DFT results

Crystal, Symmetry, Theory, Calculated energy band gap [eV], observed
rock-salt AgBr, Fm-3m, DFT (r2SCAN), 1.29, "band gap 2.5 eV (powder, UV-vis diffuse reflectance)"
NaZnSb, P63mc, hybrid DFT (HSE06), 0.68, -
indium niobium sulfide InNb2S4, R-3m, r2SCAN+rVV10, 0.00, -
Cs2S2Se3, P212121, hybrid DFT (HSE06), 1.97, -
SbOF, Aem2, hybrid DFT (HSE06), 4.37, -
Ba2F2LiN, Immm, hybrid DFT (HSE06), 1.58, -
LaPO4 (lanthanum(III) phosphate), I41/amd, hybrid DFT (HSE06), 7.29, LaPO4 (P21/c): band gap 8.7 eV
lithium gold sulfide LiAuS, Cmme, hybrid DFT (HSE06), 2.25, -
lanthanum rhodium cadmium oxide La2Rh3Cd4O2, I4/mmm, DFT (r2SCAN), 0.00, -
Al2BeN4Si, I-4, hybrid DFT (HSE06), 4.68, -
LiRe2Al4, I4/mmm, DFT (PBEsol), 0.00, -
HfO2Se2Zr, P21, hybrid DFT (HSE06), 3.02, -
cesium tin bismuth arsenide Cs2SnBiAs, C2/m, DD-r2SCANH with spin-orbit coupling, 1.38, -
CaTaO2N (calcium tantalum oxynitride), Pmc21, DFT (r2SCAN), 2.00, "CaTaO2N (perovskite, Pnma): optical gap 2.4 eV (powder, 298 K, diffuse reflectance onset)"
NaTl-type InLi, -, DFT (r2SCAN), 0.00, -
Ba6N3HBr2, P-3m1, hybrid DFT (HSE06), 1.94, -
AcCu2Al2 intermetallic, I4/mmm, DFT (r2SCAN), 0.00, -
ClF2Rb, R-3m, hybrid DFT (HSE06), 5.42, -
WMo2Te6, P-6m2, r2SCAN+D4, 0.99, -
lanthanum lutetium tungsten nitride LaLuW2N6, Pc, hybrid DFT (HSE06), 1.80, -
lithium barium titanium telluride Li2BaTiTe4, I-42m, hybrid DFT (HSE06), 1.68, -
BiO8Pa2Sb, I-4m2, hybrid DFT (HSE06), 2.74, -
H3Na3SSe2, P3m1, hybrid DFT (HSE06), 3.76, -
RhPb2 intermetallic, I4/mmm, r2SCAN+rVV10, 0.00, "RhPb2 (C16, I4/mcm): band gap 0 eV (a metal, no gap)"